First-principles data

Task: estimate the PBE+D3(BJ) result for SnCdTe2 [R3m].
Answer: lattice constant a 4.414 Å, lattice constant c 24.81 Å, density 5.788 g/cm³, mean distance to the nearest neighbour 2.841 Å, shortest distance from Sn to its first shell of neighbours 2.864 Å and longest distance from Sn to its first shell of neighbours 2.962 Å

Task: estimate the PBEsol result for ordered Ge0.125Si0.875 [R3] ((0001) plane strained biaxially by -1.5%).
Answer: lattice constant a 9.272 Å, lattice constant c 5.801 Å, density 3.106 g/cm³, mean distance to the nearest neighbour 2.346 Å, shortest distance from Ge to its first shell of neighbours 2.398 Å and longest distance from Ge to its first shell of neighbours 2.403 Å

Q: What does PBEsol give for MnFeNi2 intermetallic [Pmmm] ((001) plane strained biaxially by -3.6%)?
A: The lattice constant a is 2.387 Å, the lattice constant b is 3.407 Å, the lattice constant c is 5.085 Å, the density is 9.162 g/cm³, the mean distance to the nearest neighbour is 2.387 Å and the shortest distance from Mn to its first shell of neighbours is 2.387 Å.

Task: estimate the PBE+D3(BJ) result for AlB3N4 [Pmm2] (under 1.5 GPa).
Answer: lattice constant a 2.633 Å, lattice constant b 6.376 Å, lattice constant c 4.698 Å, density 2.430 g/cm³, mean distance to the nearest neighbour 1.497 Å and shortest distance from B to its first shell of neighbours 1.364 Å

Q: What does rVV10 give for Ge4STeSe2 [Pm] (-0.5% biaxial strain in the (001) plane)?
A: The lattice constant a is 4.551 Å, the lattice constant b is 3.951 Å, the lattice constant c is 11.34 Å, the density is 4.953 g/cm³, the mean distance to the nearest neighbour is 2.587 Å and the shortest distance from Te to its first shell of neighbours is 2.776 Å.

Q: What does PBEsol give for CsCdN3O6 [R3]?
A: The lattice constant a is 7.714 Å, the lattice constant c is 9.368 Å, the density is 3.956 g/cm³ and the mean distance to the nearest neighbour is 1.532 Å.
Experimentally, it has a = 7.72 Å (powder X-ray diffraction).

Task: estimate the r2SCAN+D3(BJ) result for Al8Te2Se3S3 [Cm].
Answer: lattice constant a 16.66 Å, lattice constant b 3.763 Å, lattice constant c 12.98 Å, density 3.300 g/cm³, mean distance to the nearest neighbour 2.422 Å and β of the conventional cell 95.96 °

Q: What does PBEsol give for ScLuO3 (scandium lutetium oxide) [R-3c]?
A: The lattice constant a is 5.595 Å, the density is 6.889 g/cm³ and the mean distance to the nearest neighbour is 2.008 Å.

Task: estimate the PBE result for Ba4Hf3ZrO10S2 [P4mm] ((001) plane strained biaxially by -1%).
Answer: lattice constant a 5.899 Å, lattice constant c 9.422 Å, density 7.090 g/cm³, mean distance to the nearest neighbour 2.297 Å, shortest distance from Ba to its first shell of neighbours 2.909 Å and longest distance from Ba to its first shell of neighbours 2.964 Å

Q: What does PBE+D3(BJ) give for TaMoS4 (tantalum molybdenum sulfide) [Pm] ((001) plane strained biaxially by +2.4%)?
A: The lattice constant a is 5.749 Å, the lattice constant b is 3.312 Å, the lattice constant c is 6.125 Å, the density is 6.075 g/cm³, the mean distance to the nearest neighbour is 2.437 Å and the shortest distance from Mo to its first shell of neighbours is 2.432 Å.

Task: estimate the PBEsol result for Sc2InGaAl2N6 [C2].
Answer: lattice constant a 5.346 Å, lattice constant b 9.169 Å, lattice constant c 5.343 Å, density 5.567 g/cm³, mean distance to the nearest neighbour 2.089 Å and β of the conventional cell 110.0 °

Q: What does PBEsol give for PbFCl-type SrFCl?
A: The lattice constant a is 4.092 Å, the lattice constant c is 6.916 Å, the density is 4.075 g/cm³ and the mean distance to the nearest neighbour is 2.669 Å.
As measured, it has a = 4.126, c = 6.958 Å.

Task: estimate the rev-vdW-DF2 result for SnZrMoSe6 (tin zirconium molybdenum selenide) [P3m1].
Answer: lattice constant a 3.673 Å, lattice constant c 18.25 Å, density 6.072 g/cm³ and mean distance to the nearest neighbour 2.661 Å

Task: estimate the PBE result for KYS2 [R-3m] (at 1 GPa).
Answer: lattice constant a 4.020 Å, lattice constant c 21.85 Å, density 3.131 g/cm³, mean distance to the nearest neighbour 2.858 Å, shortest distance from K to its first shell of neighbours 3.169 Å and longest distance from K to its first shell of neighbours 3.169 Å
As measured, KYS2 (α-NaFeO2 type, R-3m) at ambient pressure has a = 4.022 Å (X-ray diffraction).

Task: estimate the PBE result for MnCuZnAl intermetallic [P4mm] (under 12 GPa).
Answer: lattice constant a 2.700 Å, lattice constant c 6.655 Å, density 7.220 g/cm³, mean distance to the nearest neighbour 2.523 Å, shortest distance from Al to its first shell of neighbours 2.520 Å and longest distance from Al to its first shell of neighbours 2.700 Å

Q: What does PBEsol give for Hf2RuNi intermetallic [P4/mmm] ((001) plane strained biaxially by +1%)?
A: The lattice constant a is 3.201 Å, the lattice constant c is 6.311 Å, the density is 13.27 g/cm³, the mean distance to the nearest neighbour is 2.751 Å, the shortest distance from Ru to its first shell of neighbours is 2.774 Å and the longest distance from Ru to its first shell of neighbours is 2.774 Å.

Q: What does PBE give for Mn2PI [Cm] (-2% uniaxial strain parallel to [100])?
A: The lattice constant a is 6.551 Å, the lattice constant b is 3.847 Å, the lattice constant c is 6.741 Å, the density is 5.520 g/cm³, the mean distance to the nearest neighbour is 2.530 Å and the shortest distance from I to its first shell of neighbours is 2.921 Å.

Task: estimate the PBE+D3(BJ) result for cinnabar (HgS) [P3221] (remark: doubtful).
Answer: lattice constant a 4.132 Å
Experimentally, it has a = 4.15, c = 9.51 Å (cinnabar).

Q: What does PBEsol give for Cd6ZnSTe6 [Cm] (+0.5% biaxial strain in the (100) plane)?
A: The lattice constant a is 14.79 Å, the lattice constant b is 4.501 Å, the lattice constant c is 13.49 Å, the density is 5.713 g/cm³, the mean distance to the nearest neighbour is 2.684 Å and the shortest distance from Cd to its first shell of neighbours is 2.537 Å.

Q: What does r2SCAN give for Mo5Ag2 intermetallic [Fmmm]?
A: The lattice constant a is 3.182 Å, the lattice constant b is 4.329 Å, the lattice constant c is 32.64 Å, the density is 10.27 g/cm³, the mean distance to the nearest neighbour is 2.687 Å and the shortest distance from Ag to its first shell of neighbours is 2.687 Å.

Task: estimate the PBEsol result for spinel magnesium indate.
Answer: lattice constant a 8.953 Å, density 5.885 g/cm³, mean distance to the nearest neighbour 2.074 Å, shortest distance from In to its first shell of neighbours 2.187 Å and longest distance from In to its first shell of neighbours 2.187 Å
Experiment gives MgIn2O4 (Fd-3m) a = 8.81 Å (spinel).

Task: estimate the PBE+D3(BJ) result for Pt3SSe5 [P3m1] (-0.5% uniaxial strain along [11-20]).
Answer: lattice constant a 3.740 Å, lattice constant c 14.37 Å, density 9.685 g/cm³, mean distance to the nearest neighbour 2.499 Å, shortest distance from Se to its first shell of neighbours 2.506 Å and longest distance from Se to its first shell of neighbours 2.521 Å

Task: estimate the PBE result for Mg2Cd3HgTe6 [Cm] (+1% biaxial strain in the (100) plane).
Answer: lattice constant a 20.00 Å, lattice constant b 4.719 Å, lattice constant c 9.414 Å, density 5.200 g/cm³, mean distance to the nearest neighbour 2.846 Å and shortest distance from Te to its first shell of neighbours 2.826 Å

Q: What does PBE give for Ga2NP [R3m]?
A: The lattice constant a is 3.561 Å, the lattice constant c is 17.66 Å, the density is 4.737 g/cm³ and the mean distance to the nearest neighbour is 2.089 Å.

Q: What does rVV10 give for MnSbS3 [R-3] ((0001) plane strained biaxially by -1.6%)?
A: The lattice constant a is 6.336 Å, the lattice constant c is 17.93 Å, the density is 4.361 g/cm³, the mean distance to the nearest neighbour is 2.409 Å, the shortest distance from S to its first shell of neighbours is 2.350 Å and the longest distance from S to its first shell of neighbours is 2.949 Å.

Task: estimate the r2SCAN result for Ca2LaCP [P4mm].
Answer: lattice constant a 4.615 Å, lattice constant c 6.015 Å, density 3.397 g/cm³ and mean distance to the nearest neighbour 2.486 Å

Task: estimate the r2SCAN+D3(BJ) result for BeBrCl [Ima2] (+2% uniaxial strain parallel to [001]).
Answer: lattice constant a 5.352 Å, lattice constant b 5.356 Å, lattice constant c 10.23 Å, density 2.816 g/cm³, mean distance to the nearest neighbour 2.080 Å and shortest distance from Cl to its first shell of neighbours 2.025 Å

Q: What does PBE+U give for FeZnGeO4 [Pnma]?
A: The lattice constant a is 10.72 Å, the lattice constant b is 6.211 Å and the lattice constant c is 4.998 Å.

Q: What does PBE give for PdNi5 [R32] (spins ferromagnetic)?
A: The lattice constant a is 4.412 Å, the lattice constant c is 12.54 Å, the density is 9.421 g/cm³ and the mean distance to the nearest neighbour is 2.519 Å.

Task: estimate the PBE result for 2H-ScCuO2 ((0001) plane strained biaxially by +0.8%).
Answer: lattice constant a 3.275 Å, lattice constant c 11.41 Å, density 4.400 g/cm³, mean distance to the nearest neighbour 1.918 Å, shortest distance from Sc to its first shell of neighbours 2.144 Å and longest distance from Sc to its first shell of neighbours 2.144 Å
Experiment gives unstrained ScCuO2 (P63/mmc) a = 3.215, c = 11.386 Å (290 K, diffraction).

Task: estimate the PBEsol result for GaAl6As5Sb2 [R3m].
Answer: lattice constant a 4.114 Å, lattice constant c 70.61 Å, density 4.091 g/cm³, mean distance to the nearest neighbour 2.486 Å, shortest distance from Al to its first shell of neighbours 2.461 Å and longest distance from Al to its first shell of neighbours 2.656 Å

Task: estimate the PBE+U result for cubic elpasolite Rb2KCrF6.
Answer: lattice constant a 9.004 Å
In the lab, Rb2KCrF6 (Fm-3m) shows a = 8.817 Å (diffraction).